Calculated properties

According to r2SCAN, Ti₁₃B₁₂ in Cmmm, #65 has a crystal density of 4.37 g/cm³, an E_compound − E_competing phases of 111 meV/atom, a cohesive energy E_c of 6.15 eV atom⁻¹ and a N(E_F) of 0.46 per eV per atom.
At the r2SCAN level, the (0001) Sc₄TiGe₃ surface in P3̄1m, #162 shows a surface energy γ of 1.35 J/m2.
At the r2SCAN level, Li2Al2GeTe6 in C2 shows a r2SCAN electronic dielectric constant of 7.25.
At the r2SCAN+rVV10 level, Ca3Mg2RuO3 in P4/nmm shows an E_surf for the lowest-energy termination of the most easily formed face of 0.84 J/m2 and a Φ (lowest-energy face, lowest-energy termination) of 3.27 eV.
According to HSE06 with spin-orbit coupling where it matters, averaged at 300 K, over all directions, AgAl2AsS2 in Cmc21 has a direction-averaged hole mass from HSE06 of 0.48 m₀.
At the r2SCAN, from the elastic constants level, Li₂In in P6/mmm, #191 shows a v_L (polycrystal) of 4.14 km s⁻¹, a polycrystalline transverse sound velocity of 2.62 km s⁻¹ and a Debye temperature (T_D) derived from the elastic tensor of 321 K.
According to r2SCAN, CsRuIrAs₂ in I4̄m2, #119 has a crystal density of 7.86 g/cm³, an E_compound − E_competing phases of -56 meV/atom, a cohesive energy E_c of 4.55 eV atom⁻¹ and a N(E_F) of 0.22 per eV per atom.
According to r2SCANh, Ag₁₃CuIn₇Ga₇O₂₈ in P3, #143 has a crystal density of 7.22 g/cm³.
According to rev-vdW-DF2, (C₃AsN₃F₈)₃(C₃AsN₃IF₇) in P1, #1 has a magnetization M of 0.00 μB/atom.
At the r2SCAN+rVV10, against HSE06's band edges level, P incorporated on the S sublattice in K₄BaY₆S₁₂ in C2/m, #12 shows a position of the defect's donor level below E_CBM of 2.41 eV, an E_A − E_V of the dopant of 1.23 eV and a depth ΔE of the deepest defect level from the closer of E_c and E_v of 1.23 eV.
At the r2SCAN level, RbSc₂Hf₄B₁₀O₂ in P6̄m2, #187 shows a volume of 10.9 Å^3/atom.
At the r2SCAN+rVV10 level, PdPtTe3 in P21/m shows a formation energy from the elements of -0.36 eV atom⁻¹.
According to r2SCAN, Ti₅TaW₃ in P31m, #157 has a bulk elastic modulus of 174 GPa.
According to r2SCAN, the (001) Sc₅Ge₂S₃ surface in I4/mmm, #139 (remark: on (001), next to Sc) has a dissociative adsorption barrier of gas-phase H₂ (r2SCAN) of 1.89 eV, a r2SCAN H₂* dissociation barrier of 1.99 eV, a r2SCAN TS energy for H₂ dissociation relative to the gas-phase molecule and clean surface of 1.89 eV and a r²SCAN co-adsorption energy of adjacent H₂ fragments of 1.69 eV.
According to SCAN, Sr₄Ru₇P₈ in P4₂/mmc, #131 has a volume of 18.7 Å^3/atom.
According to r2SCAN, the (101̄2) TiOs₃Si₂ surface in P3̄m1, #164 has an electron work function of 4.81 eV.
According to an estimate of Ce³⁺'s light (r2SCAN+U ΔSCF and a learned potential's force constants), Sr₃AlO₄F in I4/mcm, #140 has an estimated Ce³⁺ Stokes shift of 0.13 eV and an estimated PL linewidth of each Ce(III) doublet component at T = 300 K of 147 meV.
As measured, As4O6 (amorphous) has a shear modulus of 4.5 GPa and a Young's modulus of 11.9 GPa. At the r2SCAN+rVV10 level, As₄O₆ in I4̄3m, #217 shows a shear modulus of 5 GPa and a Young's modulus of elasticity of 12 GPa.
According to r2SCAN+rVV10, HgV2O6 in Pbca has a bulk elastic modulus of 111 GPa.
At the r2SCAN level, Ba₅Cu₂Cr₂O₇Te₂ in I4/mmm, #139 shows a maximum local moment m_max of 2.27 μ_B, a μ_0M of 0.00 T and a magnetic energy difference ΔE = E_other − E_FM (lowest-energy other order) of -2 meV per magnetic atom.
At the r2SCAN level, Fe5GeB2 in I4/mcm shows a maximum local moment m_max of 2.63 μ_B, a μ_0M of 1.65 T, a magnitude of the spin polarisation P at the Fermi energy of 44 % and a magnetic energy difference ΔE = E_other − E_FM (lowest-energy other order) of 23 meV per magnetic atom.
At the r2SCAN level, Ho₂Ge₂O₇ pyrogermanate shows a bulk elastic modulus of 154 GPa.
At the r2SCAN level, Au₆In₅GeSe₁₂ in P1, #1 shows a bulk elastic modulus of 21 GPa.
When BiSbO4 (C2/c) is measured, the volume is 12.86 Å³/atom (293 K, diffraction). According to r2SCAN, kyawthuite (BiSbO₄) in C2/c, #15 has a volume of 13.2 Å^3/atom.
According to r2SCAN, the (110) Sr₂Sc₅O₉ surface in C2/m, #12 has a surface energy γ of 1.32 J/m2.
At the r2SCAN level, the (010) Cs₃TiS₃ surface in C2/m, #12 shows a surface energy γ of 0.26 J/m2.
At the r2SCAN level, PdPtHg₂ in P4/mmm, #123 shows a volume of 17.5 Å^3/atom.
According to r2SCAN, the (112) Sc₂ZrWReOs₃ surface in Pmm2, #25 has a surface energy γ of 2.70 J/m2.
According to r2SCAN+rVV10, the (104) Na₄Li₃Ba₈AgTe₈F₈ surface in Pmm2, #25 has a surface energy γ of 0.49 J/m2.
At the r2SCAN level, KTi₃Mo₁₀S₂₆ in Pm, #6 shows a volume of 24.4 Å^3/atom.
At the the study of adsorption in HSE06 (starting from r2SCAN's structures) level, the (021) surface of PtAl3 in Cmcm shows an E_ads of CO (HSE06) of -0.49 eV.
At the r2SCAN+rVV10 level, Sr₂Mg₁₂Mn₄Rh₉Pd₈ in P3̄m1, #164 shows an exfoliation energy of 35.7 meV/Å^2 and an exfoliation energy per unit area without the van der Waals term of 27.6 meV/Å^2.